Simulation summary

Q: What does r2SCAN+rVV10 give for C16H16F3NO4 in P-1?
A: The volume is 9 Å³ per atom.

Task: estimate the r2SCAN+rVV10 result for Rb2Ag2NpTe4 (rubidium silver neptunium telluride) in C2/m.
Answer: volume 33 Å³ per atom

Q: What does r2SCAN give for InVO4 (indium vanadium oxide) in C2/m?
A: The volume is 13 Å³ per atom.
As measured, InVO4 (Cmcm) has a volume of 13.53 Å³/atom (diffraction).

Q: What does r2SCAN give for intermetallic La3FeAg in C2/m?
A: The volume is 29 Å³ per atom.

Q: What does r2SCAN+U+rVV10 give for Tl3MnIn3Br8 (thallium manganese indium bromide) in R-3m?
A: The volume is 37 Å³ per atom.

Task: estimate the r2SCAN result for Na2CaPaS4 in P2/m.
Answer: volume 24 Å³ per atom

Q: What does r2SCAN give for KAsO3 in P-1?
A: The volume is 18 Å³ per atom.
Experiment gives KAsO3 (P21/c) a volume of 17.18 Å³/atom (100 K, diffraction).

Q: What does r2SCAN+U give for Cr1 Na2 O24 P6 Ti3 in P1?
A: The volume is 13 Å³ per atom.

Task: estimate the r2SCAN result for cubic perovskite PbGeO3.
Answer: volume 11 Å³ per atom
As measured, PbGeO3 (R-3) has a volume of 17.08 Å³/atom (293 K, diffraction).

Task: estimate the r2SCAN result for AlAmTaO5 in C2/c.
Answer: volume 13 Å³ per atom

Task: estimate the r2SCAN result for Ca2 Ge1 Si2 in C2/m.
Answer: volume 23 Å³ per atom

Task: estimate the r2SCAN result for Mn6Rh5Au in Immm.
Answer: volume 14 Å³ per atom